Simulation summary

DFT-HSE06 run on GaAs (P42/mnm), +3.6% biaxial strain in the (001) plane, other dimensions held (remark: without LO-TO splitting) finished: highest zone-center phonon frequency = 262 cm⁻¹ [observed: unstrained GaAs (F-43m): highest zone-centre phonon = 269.1 cm⁻¹ (polycrystal, 295 K, micro-Raman)]
DFT-PBEsol run on BaSe2Te (Cc) (remark: without LO-TO splitting) finished: highest zone-center phonon frequency = 202 cm⁻¹
rev-vdW-DF2 run on Ge2Bi2Se5 (R3m) (remark: without LO-TO splitting) finished: highest zone-center phonon frequency = 202 cm⁻¹
rVV10 run on SeOF2 (P21/m, No. 11), under 4 GPa (remark: without LO-TO splitting) finished: highest zone-center phonon frequency = 965 cm⁻¹
DFT-r2SCAN run on Zr4PdAg (Cmmm) (remark: without LO-TO splitting) finished: highest zone-center phonon frequency = 217 cm⁻¹
DFT-PBEsol run on ScCu2In3 (P6/mmm) (remark: without LO-TO splitting) finished: highest zone-center phonon frequency = 251 cm⁻¹
DFT-PBEsol run on Ti2ZrNi (P4/mmm) (remark: without LO-TO splitting) finished: highest zone-center phonon frequency = 253 cm⁻¹
DFT-HSE06 run on TiCu3 (Fm-3m, No. 225) (remark: without LO-TO splitting) finished: highest zone-center phonon frequency = 267 cm⁻¹
PET-OMat-S (machine-learned potential) run on LaTaO4 (I41/amd, No. 141) (remark: without LO-TO splitting) finished: highest zone-center phonon frequency = 873 cm⁻¹ [observed: LaTaO4 (P21/c): highest zone-centre phonon = 832 cm⁻¹ (polycrystal, 97.5% dense, infrared reflectivity fit)]
HISS run on MoPtAl2 (P4/mmm, No. 123), same cell size and shape as MoCuAl2 (remark: doubtful: differences from other cells or methods may come from unequal k-meshes, smearings or other settings; without LO-TO splitting) finished: highest zone-center phonon frequency = 386 cm⁻¹
PET-OMAD-S (machine-learned potential) run on Ta2CuAl5 (P4/mmm, No. 123) (remark: without LO-TO splitting) finished: highest zone-center phonon frequency = 346 cm⁻¹
MACE-MPA-0 (machine-learned potential) run on CdBe3S3Se (Pmm2, No. 25), under uniaxial strain of +1.5% in the [100] direction (remark: without LO-TO splitting) finished: highest zone-center phonon frequency = 564 cm⁻¹
PET-OMAD-S (machine-learned potential) run on In2GaAlP4 (Pm, No. 6) (remark: without LO-TO splitting) finished: highest zone-center phonon frequency = 409 cm⁻¹
DFT-r2SCAN run on Cd2ZnSe2Te (I-4m2, No. 119) (remark: without LO-TO splitting) finished: highest zone-center phonon frequency = 190 cm⁻¹
DFT-PBEsol run on Ba2SiAl (R3m, No. 160) (remark: without LO-TO splitting) finished: highest zone-center phonon frequency = 418 cm⁻¹
DFT-PBEsol run on luzonite Cu3AsS4, under uniaxial strain of +2% in the [100] direction (remark: without LO-TO splitting) finished: highest zone-center phonon frequency = 325 cm⁻¹